Simulation summary

Compound  Space group  Case  Method  Calculated E_gap [eV]  measured
ZnCdSSe  Pm, monoclinic  uniaxial strain ∥ [010]: -1%  HSE06@PBE  1.80  Cd0.5Zn0.5S0.5Se0.5 (wurtzite, P63mc): band gap 2.45 eV (film, 300 K, optical transmission)
scheelite-type calcium selenate  -  -  HSE06@PBE  5.63  -
antimony selenide  Pnnm, orthorhombic  -  PBE+D3  0.24  Sb2Se3 (Pnma): band gap 1.2 eV (300 K)
Mg4Se3Te  P3m1, trigonal  uniaxial strain ∥ [1-100]: -0.8%  GW (G0W0 from PBEsol)  2.86  -